pseudo-hollandite TlCr5Se8 by vdW-DF3-opt2 → cell volume per atom 20 Å3/atom; vs measured: volume = 20.76 Å³/atom (diffraction)
PbTaSe2 in P-6m2 by HSE06 → cell volume per atom 24 Å3/atom; vs measured: volume = 23.96 Å³/atom (diffraction)